Computed values

Formula & Space group & System & Functional & Volume per atom [A^3/atom] & observed \\
\hline
ThCr2Si2-type As2BaRh2 & #139 & - & PET-MAD-S 1.6 (machine-learned potential) & 21.5 & - \\
AgIn5 & P4/mmm & - & PET-OMAD-S (machine-learned potential) & 23.6 & - \\
Al2LaLi3 & #191 & under uniaxial strain of -0.5% in the [11-20] direction & DFT (PBEsol) & 20.6 & - \\
A15 Mo3Pt & #223 & - & optPBE-vdW & 15.9 & volume = 15.50 Å³/atom (diffraction) \\
ScTiZr6 & #187 & - & DFT (r2SCAN) & 22.7 & - \\
OSSr & #44 & - & AM05 & 20.9 & - \\
Cu2NiSc2 & #139 & - & vdW-DF3-opt2 & 15.0 & - \\
Co3Cu6TiZr2 & #69 & - & r²SCAN+rVV10 & 12.8 & - \\
Cu3Ni2 & #71 & - & MEAM (force field) & 11.4 & - \\
AlHf2N & #160 & - & DFT (PBEsol) & 15.4 & - \\
CdF6LiRb2 & #225 & ε_biax = +0.5% in the (001) plane & PET-MAD-S 1.6 (machine-learned potential) & 14.9 & - \\
HoMn2 & #227 & - & PET-OMat-S (machine-learned potential) & 16.8 & - \\